Computed values

DFT (PBEsol) gives InSb-IV [No. 63] a B0 of 47 GPa. When InSb (zincblende, F-43m) is measured, the bulk modulus is 47 GPa.
GW (G0W0 from LDA) gives trigonal ordered MoSe1.5Te0.5 [No. 156] (+2.4% isotropic strain within the (0001) plane) a computed band gap Eg of 0.70 eV. Experiment gives MoSe1.5Te0.5 (alloy, P63/mmc) an optical gap of 1.42 eV (1 layer, photoluminescence peak).